Simulation summary

Formula; Space group; System; Method; Remark; Result; lab value
lithium metatitanate; Imm2; -; TM; doubtful; harmonic mean of the directional hole effective masses 1.414 m0; -
Li2BaZrO4; I-42m; -; r²SCAN; -; harmonic mean of the directional hole effective masses 1.568 m0; -
wurtz-stannite Cu₂CdSiS₄; -; -; M05-2X; -; computed minimum direct energy gap 5.049 eV; band gap 2.45 eV (orthorhombic)
Sc4InN5; Immm; -; PBE0; -; "G_VRH 150.2 GPa; VRH-averaged elastic modulus E 364.7 GPa; Poisson's ratio from the Hill-averaged bulk and shear moduli 0.214; longitudinal acoustic velocity (polycrystalline average) 8.869 km/s; transverse elastic wave velocity in the polycrystal 5.353 km/s; θD from the mean sound velocity 779.5 K"; -
hexagonal gallium(II) sulfide; -; -; HSE06+D3; -; computed energy band gap 2.55 eV; band gap 2.53 eV (beta polytype, hexagonal, 300 K, photomodulated reflectance)
hafnium niobium vanadium sulfide (Hf₂NbV₅S₁₂); P1; -; r2SCAN-L; doubtful: it includes the strain energy of another functional's geometry; mixing energy relative to HfNb₃S₆ and HfV₃S₆ in the R3̄ structure 3.570 meV atom⁻¹; -
Y₄RuCo intermetallic; I422; -; r²SCAN; -; enthalpy of formation -0.15 eV per atom; -
GeTi3C3Sn; Amm2; -; r²SCAN; -; lowest zone-center optical phonon frequency (negative if imaginary) 58.85 cm⁻¹; -
Ge1 In1 Te2; R3̄m; -0.5% uniaxial strain parallel to [11̄00]; r²SCAN; -; mean transverse strain ε_trans 0.165 %; -
D019 MoIr₃; -; -; PET-MAD-S 1.6 (machine-learned potential); without LO-TO splitting; highest optical phonon frequency at Γ 205 cm⁻¹; -
Ba2 Ge1 Se4; Ama2; biaxially strained by -1.6% in the (001) plane; HSE06; -; computed minimum direct energy gap 2.834 eV; -
lanthanum gold antimonide (LaAuSb); P6₃mc; -; rSCAN; -; electronic density of states near the Fermi level (within about 0.2 eV) 0.467 states/eV per atom; -
gallium niobate; C2/m; biaxially strained by +0.75% in the (001) plane; WC; -; computed minimum direct energy gap 3.691 eV; -
iridium cobalt silicide (IrCo₂Si₃); P4/mmm; -; GGA-PBEsol; -; enthalpy of formation -0.48 eV per atom; -
magnesium lead tin sulfide (MgPbSn₄S₆); P2/m; -; GGA-PBEsol; -; "G_VRH 29.18 GPa; VRH-averaged elastic modulus E 75.31 GPa; highest Gamma-point phonon wavenumber of the calculated cell 248.2 cm⁻¹; Poisson's ratio from the Hill-averaged bulk and shear moduli 0.290; longitudinal acoustic velocity (polycrystalline average) 4.289 km/s; transverse elastic wave velocity in the polycrystal 2.332 km/s"; -
S3 Se3 Si2 Ti1; P3m1; -; rVV10; -; mean atomic volume 20.6 Å3/atom; -
trigonal BaSi2; P-3m1; at 2 GPa; r²SCAN; -; "electronic density of states near the Fermi level (within about 0.2 eV) 0.309 states/eV per atom; ħω_p (directional average) 3.753 eV; Drude plasma frequency for light polarized in the basal plane 4.017 eV; c-axis unscreened plasma energy 3.161 eV; orientationally averaged ρλ figure of merit 24.60 10⁻¹⁶ Ω m²; resistivity–mean free path product in the basal plane 22.44 10⁻¹⁶ Ω m²"; -
Y₄AuZn intermetallic; P4/mmm; -; r²SCAN; -; mean atomic volume 26.9 Å3/atom; -
Pb2 S2 Se1 Sn2 Te1; Pm; -; LDA; -; mean atomic volume 26.7 Å3/atom; -
Ti₃Bi intermetallic; Pm3̄n; -; r2SCAN+rVV10; -; electronic density of states near the Fermi level (within about 0.2 eV) 1.696 states/eV per atom; -
manganese germanide (Mn₂Ge); P6₃/mmc; shear strain of +3% between the [0001] and [112̄0] directions; HISS; -; "electronic density of states near the Fermi level (within about 0.2 eV) 0.458 states/eV per atom; spin polarization near the Fermi level -39.06 %; highest spin magnetic moment among all atomic sites 4.502 μB"; -
zinc lead oxide (Zn₂PbO₄); Cmmm; -; MACE-MPA-0 (machine-learned potential); -; enthalpy of formation -1.30 eV per atom; -
CaAuAg intermetallic; Imm2; -; PET-OMAD-S (machine-learned potential); -; mean atomic volume 21.8 Å3/atom; -
RhIr₂ intermetallic; I4/mmm; constrained to the RhCu₂ lattice; GGA-PBEsol; -; "electronic density of states near the Fermi level (within about 0.2 eV) 0.830 states/eV per atom; average band velocity magnitude at EF 7.181 10⁵ m/s; ħω_p (directional average) 10.79 eV; Drude plasma frequency for light polarized in the basal plane 11.17 eV; c-axis unscreened plasma energy 9.987 eV; orientationally averaged ρλ figure of merit 3.661 10⁻¹⁶ Ω m²"; -